Simulation summary

Sn₃Ge₅C₂ [Imm2]
functional: PBEsol
average volume per atom: 21.0 Å^3/atom

Nb₄Ir₄Ga₂BiSb [I4̄]
functional: HSE06
average volume per atom: 19.0 Å^3/atom

IrCo2Ga [F-43m]
functional: MACE-MPA-0 (machine-learned potential)
average volume per atom: 12.8 Å^3/atom

Hf₃Si [I4̄]
functional: SevenNet-l3i5 (machine-learned potential)
average volume per atom: 20.0 Å^3/atom

Ca₂Zn₃Al [Cm]
functional: MACE-MPA-0 (machine-learned potential)
average volume per atom: 21.6 Å^3/atom

Fe₂Co₂Al [R3̄m]
functional: EAM (force field)
average volume per atom: 12.1 Å^3/atom

In2BiSe3S [C2/m]
functional: SevenNet-0 (machine-learned potential)
average volume per atom: 29.4 Å^3/atom

γ-InSe [R3m]
functional: r2SCAN+D3(BJ)
average volume per atom: 29.6 Å^3/atom

lithium selenogallate [P4̄m2]
functional: HSE06
average volume per atom: 23.1 Å^3/atom
lab value: LiGaSe2 (Pna21): volume 22.98 Å³/atom (diffraction)

potassium hexafluorobromate(V) [R3̄m]
functional: PET-OMAD-S+D3(BJ) (machine-learned potential)
average volume per atom: 14.9 Å^3/atom

Hf₄Ta₃MoNb₄ [I4mm]
functional: PET-OMat-S (machine-learned potential)
average volume per atom: 19.4 Å^3/atom

Ir4Zn5 [I4/mmm]
functional: r2SCAN
average volume per atom: 13.8 Å^3/atom

ScMnPt₂ [I4/mmm]
functional: SevenNet-l3i5 (machine-learned potential)
average volume per atom: 16.1 Å^3/atom

germanium oxide [Pnma]
functional: HSE06
average volume per atom: 12.9 Å^3/atom
lab value: GeO2 (P42/mnm): volume 9.20 Å³/atom (diffraction)

Y₂GaSn₂ [C2/m]
functional: HSEsol
average volume per atom: 24.7 Å^3/atom

In₂CrO₆ [I4̄2m]
functional: r2SCAN
average volume per atom: 12.3 Å^3/atom

TaNi₂Cu [Pmmn]
functional: PET-OMat-S (machine-learned potential)
average volume per atom: 12.6 Å^3/atom

Ni₄MnFe₃ [I4/mmm]
functional: r2SCAN+rVV10
remark: doubtful: it relaxed to a cell whose proportions differ from the given one's by over 8%
average volume per atom: 11.4 Å^3/atom

Nb₄InAlC₂ [Amm2]
functional: PBEsol
average volume per atom: 14.9 Å^3/atom

monoclinic hafnium dioxide [P2₁/c]
functional: PET-OMAD-S (machine-learned potential)
average volume per atom: 11.3 Å^3/atom
lab value: volume 11.53 Å³/atom (diffraction)

tetragonal Na3SbS4 [P-421c]
functional: HSE06
average volume per atom: 23.7 Å^3/atom
lab value: volume 23.39 Å³/atom (diffraction)

Ac4CoCl5 [Immm]
functional: r2SCAN
average volume per atom: 31.3 Å^3/atom

CsTlK₂S₂ [Pmn2₁]
functional: PBEsol
average volume per atom: 31.6 Å^3/atom

cadmium tin diphosphide chalcopyrite
functional: HSE06
average volume per atom: 25.5 Å^3/atom

Hg₂Zn₂S₂TeSe [Cm]
functional: Stillinger-Weber (force field)
average volume per atom: 25.0 Å^3/atom

MnCr₂WO₈ [Cmmm]
functional: r2SCAN
remark: not the ground state
average volume per atom: 10.1 Å^3/atom

TaCoTe₂ [P2₁/c]
functional: rVV10
average volume per atom: 23.3 Å^3/atom
lab value: volume 22.21 Å³/atom (298 K, diffraction)

La₄As₂TeS [Imma]
functional: PET-OMAD-S (machine-learned potential)
average volume per atom: 28.8 Å^3/atom

CsLiZrF6 [P312]
functional: HSE06
average volume per atom: 19.0 Å^3/atom

AuSn₂Bi [R3̄m]
functional: r2SCAN
average volume per atom: 26.8 Å^3/atom

BeHgS₂ [R3m]
functional: PBEsol
average volume per atom: 19.3 Å^3/atom

NbCr₆Sn₅Ge [P6̄m2]
functional: PBEsol
average volume per atom: 15.9 Å^3/atom